Calculated properties

According to PBEsol, AlGa2 (#227) (remark: without LO-TO splitting) has a top zone-centre optical mode of 275 cm-1.
At the PBEsol level, Lu2In2GaN5 (#166) (remark: without LO-TO splitting) shows a top zone-centre optical mode of 584 cm-1.
At the r²SCAN level, MnAlSi (#62) (remark: without LO-TO splitting) shows a top zone-centre optical mode of 520 cm-1.
As measured, RuO2 (P42/mnm) has a highest zone-centre phonon of 716 cm⁻¹ (rutile, single crystal, B2g, highest of Raman-active modes only, Raman scattering). At the PBEsol level, rutile-type ruthenium dioxide (remark: without LO-TO splitting) shows a top zone-centre optical mode of 716 cm-1.
According to rigid-ion Morse (force field), Ca2TiO4 (Pbam) (remark: without LO-TO splitting) has a top zone-centre optical mode of 742 cm-1.
At the PET-OMAD-S+D3(BJ) (machine-learned potential) level, SeO2 (Pmc21) (+3% uniaxial strain along [010], other dimensions held) (remark: without LO-TO splitting) shows a top zone-centre optical mode of 889 cm-1.
According to MACE-MPA-0 (machine-learned potential), Mg2Hg2STe3 (Pmm2) (remark: without LO-TO splitting) has a top zone-centre optical mode of 305 cm-1.
At the PBEsol level, MgZn4SSe4 (#160) (pressurized to 3 GPa) (remark: without LO-TO splitting) shows a top zone-centre optical mode of 355 cm-1.
In the lab, unstrained TiO2 (anatase, I41/amd) shows a highest zone-centre phonon of 639 cm⁻¹ (powder, Raman). At the PBEsol level, anatase (titanium dioxide) (applied [100]–[001] shear of +4.5%) (remark: without LO-TO splitting) shows a top zone-centre optical mode of 622 cm-1.
At the SevenNet-0 (machine-learned potential) level, W2CoIr3 (#166) (remark: not the ground state; without LO-TO splitting) shows a top zone-centre optical mode of 311 cm-1.
At the PBEsol level, PtAg3 (P4/mmm) (remark: without LO-TO splitting) shows a top zone-centre optical mode of 186 cm-1.
According to PBEsol, HgZnSSe (#156) (+3% (0001) biaxial strain) (remark: without LO-TO splitting) has a top zone-centre optical mode of 263 cm-1.
According to GFN1-xTB (tight binding), SnSi5 (#44) (remark: without LO-TO splitting) has a top zone-centre optical mode of 479 cm-1.
At the r²SCAN level, ordered Ga0.4Al0.6Sb (#8) (remark: without LO-TO splitting) shows a top zone-centre optical mode of 322 cm-1.
According to PBEsol, Ti3CN2 (Immm) (remark: without LO-TO splitting) has a top zone-centre optical mode of 662 cm-1.
At the HSE06 level, NbCoPd (#44) (remark: doubtful; without LO-TO splitting) shows a top zone-centre optical mode of 241 cm-1.
At the PBEsol level, K2HfBr6 (potassium hexabromohafnate) (#12) (with the lattice vectors of Tl2HfBr6) (remark: without LO-TO splitting) shows a top zone-centre optical mode of 202 cm-1.
At the PBEsol+D3(BJ) level, F (I4/m) (at 2 GPa) (remark: without LO-TO splitting) shows a top zone-centre optical mode of 921 cm-1.
In the lab, unstrained FeSi (cubic B20, P213) shows a highest zone-centre phonon of 436 cm⁻¹ (Raman scattering). At the CHGNet 0.3.0 (machine-learned potential) level, B2 iron monosilicide (+1% (110) biaxial strain) (remark: without LO-TO splitting) shows a top zone-centre optical mode of 88 cm-1.
According to r²SCAN, ordered Mg0.4Zn0.6Te (#119) (uniaxial strain ∥ [110]: -0.75%) (remark: without LO-TO splitting) has a top zone-centre optical mode of 305 cm-1.
According to AM05, Ni2As (Fm-3m) (remark: without LO-TO splitting) has a top zone-centre optical mode of 272 cm-1.
When unstrained ZnTe (zinc blende, F-43m) is measured, the highest zone-centre phonon is 177 cm⁻¹ (single crystal, 300 K, off-resonance Raman). According to r²SCAN, wurtzite zinc telluride (#186) (+1% (11-20) biaxial strain) (remark: without LO-TO splitting) has a top zone-centre optical mode of 175 cm-1.
At the CAM-B3LYP level, RbSrH2F (P4/mmm) (on the lattice of RbCaH2F) (remark: without LO-TO splitting) shows a top zone-centre optical mode of 1428 cm-1.
At the SevenNet-0 (machine-learned potential) level, Ba2SrTl2AsP3 (#8) (remark: without LO-TO splitting) shows a top zone-centre optical mode of 305 cm-1.